DFT results

r²SCANh run on alpha-phosphorus(V) nitride [C2/c, no. 15], substitutional Sn on the P site (SnP) (site 1 of 2), 1 out of 12 finished: theoretical widest gap near the Fermi level = 4.060 eV, theoretical gap between filled and empty levels = 0.460 eV, net spin moment of the cell = 1 μB, largest spin moment on one atom = 0.236 μB [observed: P3N5 (amorphous): optical gap = 5.1 eV (film, approximate value)]
r²SCAN run on MgHg2Te3 [Cc], Sb substituting for Te (site 1 of 3), 1 in 18 finished: theoretical widest gap near the Fermi level = 0.613 eV, theoretical gap between filled and empty levels = 0.000 eV
HSE06 run on monoclinic Mg2Cd2ZnTe5 [Cm, no. 8], substitutional Sb on the Te site (SbTe) (site 1 of 5), 1 out of 15 (remark: doubtful: the k-mesh, or the interpolation on it, may be too coarse) finished: theoretical widest gap near the Fermi level = 1.683 eV, net spin moment of the cell = 0.000 μB, largest spin moment on one atom = 0.000 μB
HSE06 run on hexagonal GdInO3 (gadolinium indate) [P63cm, no. 185], substitutional Ge on the In site (GeIn), 1 out of 6 finished: theoretical widest gap near the Fermi level = 3.037 eV, theoretical gap between filled and empty levels = 0.000 eV
HSE06 run on monoclinic In2Ga3P2As3 [Cm, no. 8] finished: theoretical widest gap near the Fermi level = 0.950 eV, theoretical gap between filled and empty levels = 0.950 eV
DD-r²SCANH run on CsLi2BiBr6 [R-3], Ni substituting for Li, 1 in 6 (remark: doubtful) finished: theoretical widest gap near the Fermi level = 2.829 eV
HSE06 run on tetragonal CuZn2GaTe4 [I-42m, no. 121], substitutional Sb on the Te site (SbTe), 1 out of 16 finished: theoretical widest gap near the Fermi level = 1.425 eV, theoretical gap between filled and empty levels = 0.000 eV
rev-vdW-DF2 run on monoclinic Al8P2As3Sb3 [Cm, no. 8], substitutional Sn on the Sb site (SnSb) (site 3 of 3), 1 out of 6 finished: theoretical widest gap near the Fermi level = 0.272 eV, theoretical gap between filled and empty levels = 0.000 eV
vdW-DF-C09 run on perovskite KVF3, Rb substituting for K, sublattice concentration 1/8 (remark: not the ground state) finished: theoretical widest gap near the Fermi level = 0.612 eV, theoretical gap between filled and empty levels = 0.612 eV
r²SCAN run on monoclinic Ca2SnGeTe4 [P2/m, no. 10], substitutional Sb on the Sn site (SbSn), 1 out of 4 finished: theoretical widest gap near the Fermi level = 0.682 eV, theoretical gap between filled and empty levels = 0.173 eV
HSE06 run on monoclinic HfS3 (hafnium trisulphide) [P21/m, no. 11] finished: theoretical widest gap near the Fermi level = 1.971 eV, theoretical gap between filled and empty levels = 1.971 eV [observed: optical gap = 2.8 eV (ZrSe3 type, optical absorption)]
r²SCAN+D3(BJ) run on Al8PAs5Sb2 [Pm], neutral Al vacancy (site 7 of 8), 64-atom cell (remark: doubtful: the moment doesn't fit the electron count, so bands are partly filled on this k-mesh) finished: theoretical widest gap near the Fermi level = 0.915 eV, theoretical gap between filled and empty levels = 0.000 eV
GGA-PBEsol run on cubic Mg3CdSe4 [P-43m, no. 215], neutral Cd vacancy defect (VCd), supercell of 32 atoms finished: theoretical widest gap near the Fermi level = 1.875 eV, theoretical gap between filled and empty levels = 0.000 eV
evGW0@r²SCAN run on stannite Cu2HgSiTe4 finished: theoretical widest gap near the Fermi level = 0.412 eV, theoretical gap between filled and empty levels = 0.412 eV
HSE06 run on MgCu2SiSe4 [Pmn21], In substituting for Si, 1 in 4 finished: theoretical widest gap near the Fermi level = 1.941 eV, theoretical gap between filled and empty levels = 0.000 eV
DD-RSH-CAM run on triclinic NaAuI4O12 [P1, no. 1], substitutional Zr on the I site (ZrI) (site 2 of 4), 1 out of 8 finished: theoretical widest gap near the Fermi level = 3.602 eV, theoretical gap between filled and empty levels = 3.602 eV, net spin moment of the cell = 1 μB, largest spin moment on one atom = 0.361 μB [observed: undoped NaAuI4O12 (P1): band gap = 2.6 eV]
r²SCAN run on Ag2In2SeTe3 [C2], Si substituting for In, 1 in 8 finished: theoretical widest gap near the Fermi level = 0.398 eV, theoretical gap between filled and empty levels = 0.000 eV
r²SCAN run on ferroelectric lithium metaniobate, substitutional Se on the Li site (SeLi), 1 out of 8 finished: theoretical widest gap near the Fermi level = 1.743 eV, theoretical gap between filled and empty levels = 0.000 eV [observed: undoped LiNbO3 (R3c): optical gap = 3.72 eV (single crystal, nominally pure, congruent composition (Li-deficient), optical transmission edge)]
MS0 run on monoclinic GaAl4N5 [Cm, no. 8] finished: theoretical widest gap near the Fermi level = 3.844 eV, theoretical gap between filled and empty levels = 3.844 eV
r²SCAN run on La2YLuO6 [R3], neutral O interstitial, 30-atom cell finished: theoretical widest gap near the Fermi level = 4.169 eV, theoretical gap between filled and empty levels = 4.169 eV
LDA run on Cs2GeSe3 [C2/m], neutral Se vacancy (site 3 of 3), 36-atom cell finished: theoretical widest gap near the Fermi level = 1.274 eV, theoretical gap between filled and empty levels = 1.274 eV
r²SCAN+D3(BJ) run on A-type Y2O3 [P-3m1], N substituting for O (6-fold site), 1 in 18 finished: theoretical widest gap near the Fermi level = 2.675 eV, theoretical gap between filled and empty levels = 0.985 eV [observed: undoped Y2O3 (Ia-3): optical gap = 5.61 eV (polycrystal, Tauc analysis of the UV absorption edge)]
HSE06 run on K2Mg2Si2O7 [P-31m] finished: theoretical widest gap near the Fermi level = 7.057 eV, theoretical gap between filled and empty levels = 7.057 eV
GGA-PBEsol run on rock-salt burnt lime [Fm-3m, no. 225], substitutional Au on the Ca site (AuCa), 1 out of 16 finished: theoretical widest gap near the Fermi level = 1.931 eV, theoretical gap between filled and empty levels = 0.000 eV [observed: undoped CaO (Fm-3m): band gap = 7.0 eV]